Computed values

At the r²SCAN level, In3SnSe4 (indium tin selenide) (Pm-3m) shows a volume per atom of 25.7 Å³/atom.
According to r2SCAN+rVV10, TlHg3Cd3GeAs3S12 (R3) has a volume per atom of 25.3 Å³/atom.
At the HSE06 level, WBaNF5 (Pmn2_1) shows a volume per atom of 15.2 Å³/atom.
According to r2SCAN+rVV10, Sr2LaO3 (P-3m1) has a volume per atom of 16.9 Å³/atom.
According to r²SCAN, GaN (gallium nitride) (Fm-3c) has a volume per atom of 16.9 Å³/atom. Experimentally, GaN (P63mc) has a volume of 11.52 Å³/atom (diffraction).
According to r²SCAN, Li2Pb2O5 (lithium lead oxide) (C2/m) (spin-restricted) has a volume per atom of 13.1 Å³/atom.
At the r²SCAN level, Al4Ga3Ag2TlS12 (P2_1) shows a volume per atom of 22.7 Å³/atom.
According to r²SCAN, MgCuAgGeTe4 (I-4) has a volume per atom of 30.1 Å³/atom.